DFT results

Y3Sb2Se [C2/m] / DFT (LDA) / volume 26 Å³/atom
RbNa2SbO4 [I-42m] / DFT-r2SCAN / lowest optical phonon at the zone centre (negative if imaginary) 102.0 cm⁻¹ / mean electronic relative permittivity 2.703 / long-wavelength refractive index (mean over directions) 1.644 / birefringence (extraordinary less ordinary index) 0.016
Cs2SiCl5I [I4mm] / PBEsol+D3 / hole mass (harmonic mean over directions) 1.017 m_e
CdCoS2 [P-4m2] / SOGGA (remark: not the ground state; doubtful: it includes the strain energy of another functional's geometry) / formation energy 0.1 eV/atom
MgSc2Au [Fm-3m] / WC / density of states within about 0.2 eV of the Fermi level 0.825 states/eV per atom / mean Fermi velocity 3.193 10⁵ m/s
SnSi2 [Imma], -2.25% biaxial strain in the (001) plane / DFT-HSE06 / calculated band gap 0.0 eV
M'-YTaO4 [P2/c] / DFT-HSE06 / formation energy -3.4 eV/atom; vs lab value: formation enthalpy = -2067 kJ/mol (M' monoclinic, powder, 298 K, oxide melt solution calorimetry with literature oxide enthalpies)
Lu2AsPO8 [I-4m2] / DFT-r2SCAN / bulk modulus 157 GPa